[HSE06@PBE] GeSSe, sheet: calculated minimum vertical band gap = 1.346 eV
[r2SCAN+D4] MgZn4O5 in C2/m, -1% biaxial strain in the (001) plane: calculated minimum vertical band gap = 2.404 eV [expt.: Zn0.8Mg0.2O (alloy, Fm-3m): smallest direct gap = 4.73 eV (film, abstract says band gap)]